MgZr3Ir2NiZn2 [Amm2]
functional: SevenNet-0 (machine-learned potential)
remark: doubtful: it relaxed to a cell whose proportions differ from the given one's by over 8%
bulk modulus: 125 GPa

W3Ir2Ni [P4/mmm]
functional: r²SCAN
bulk modulus: 329 GPa

InGa6As3Sb4 [R3m], (0001) biaxial strain, ε = -3%
functional: PBEsol
volume: 25.7 Å³/atom

Y4Ru4Ga [C2/m]
functional: PBEsol
density of states within about 0.2 eV of the Fermi level: 0.876 states/eV per atom
shear modulus (Hill average): 35.60 GPa
Young's modulus (Hill average): 95.28 GPa
Poisson's ratio (Hill average): 0.338
longitudinal speed of sound in a polycrystal: 4.429 km/s
transverse speed of sound in a polycrystal: 2.190 km/s

AgFe2GaTe4 [Aem2]
functional: BEEF-vdW
remark: not the ground state; doubtful: it includes the strain energy of another functional's geometry
energy relative to the I-42m order: 7.245 meV/atom

PtNb2Se6 [C2/m], -1.6% biaxial strain in the (010) plane
functional: GFN1-xTB (tight binding)
density of states within about 0.2 eV of the Fermi level: 0.449 states/eV per atom

PtNi2Ga [I-4m2]
functional: RPA@r2SCAN
formation energy: -0.41 eV/atom

Ag10Te4SeS [C2], 3 GPa
functional: SOGGA11
density of states within about 0.4 eV of the Fermi level: 0.360 states/eV per atom

SrSbO3 [C2/m]
functional: HSE06
volume: 14.3 Å³/atom

SnPt3Se8 [C2/m], +3.38% shear deformation between [010] and [100]
functional: r2SCAN+D3(BJ)
energy relative to the unstrained cell: 1.042 meV/atom
shear stress: 0.432 GPa

scheelite SrWO4 [I41/a], +3% uniaxial strain along [110], other dimensions held
functional: mBJ
hole mass (harmonic mean over directions): 3.323 m_e

PdSnS [Pca21]
functional: PET-OMat-S (machine-learned potential)
formation energy: -0.48 eV/atom

Ag2CuS2 [P21/c], at 4 GPa
functional: PET-OMat-S (machine-learned potential)
volume: 17.4 Å³/atom

ordered Co3Al2.5Ga1.5 [Pm]
functional: HSE03
calculated band gap: 0.00 eV

SnPt2SSe5 [P3m1]
functional: r2SCAN+D3(BJ)
calculated smallest direct gap: 0.963 eV

Mo2CAs [Pmm2]
functional: MACE-MPA-0 (machine-learned potential)
remark: doubtful: it relaxed to a cell whose proportions differ from the given one's by over 8%
lowest optical phonon at the zone centre (negative if imaginary): 37.74 cm⁻¹

Cu2In3Si2 [C2/m]
functional: HSE12
remark: doubtful: it relaxed to a cell whose proportions differ from the given one's by over 8%
calculated band gap: 0.00 eV

AgSb2Br12 [P-1]
functional: r2SCAN+D3(BJ)
remark: doubtful: two programs disagree under rVV10
density: 4.730 g/cm³

Pd12AuIn3 [P4/mmm]
functional: PET-OMat-S (machine-learned potential)
remark: without LO-TO splitting
highest zone-center phonon: 191 cm-1

AgGaSe2 [P3m1]
functional: PBEsol
volume: 21.4 Å³/atom
experiment: AgGaSe2 (I-42d): volume = 24.42 Å³/atom (diffraction)

Y2Sn [P4/nmm]
functional: SCAN
remark: doubtful: it includes the strain energy of another functional's geometry
formation energy: -0.73 eV/atom

CsCl3 [R-3m]
functional: DD-r2SCANH
calculated smallest direct gap: 6.466 eV

SnPt2S3Se3 [P3m1], (0001) biaxial strain, ε = -1.6%
functional: rVV10
volume: 21.7 Å³/atom

ordered Cd0.375Zn0.625Te [R3m]
functional: PET-OMAD-S+D3(BJ) (machine-learned potential)
bulk modulus: 50 GPa

K2ZrCu2S4 [C2/m]
functional: HSE06
volume: 21.0 Å³/atom

Cs4AuH3 [Fmmm], Fmmm order
functional: HSE06
formation energy: -0.17 eV/atom

VRe7 [P4/mmm]
functional: HSE12
calculated band gap: 0.00 eV

Zn3Cd3SSe5 [P3m1]
functional: r²SCAN
calculated smallest direct gap: 1.129 eV

Pb3CdSe4 [Amm2], 3 GPa
functional: evGW0@PBEsol
calculated band gap: 0.62 eV

Bi3S3Se2 [I4/mmm]
functional: LDA
remark: doubtful: this method may have relaxed the cell to another structure than the given one
density of states within about 0.4 eV of the Fermi level: 0.418 states/eV per atom

Zr2PdSi2 [P4/mbm]
functional: BEEF-vdW
density of states within about 0.2 eV of the Fermi level: 0.415 states/eV per atom

CePtSi [I41md], 3 GPa
functional: PBEsol
density of states within about 0.2 eV of the Fermi level: 1.564 states/eV per atom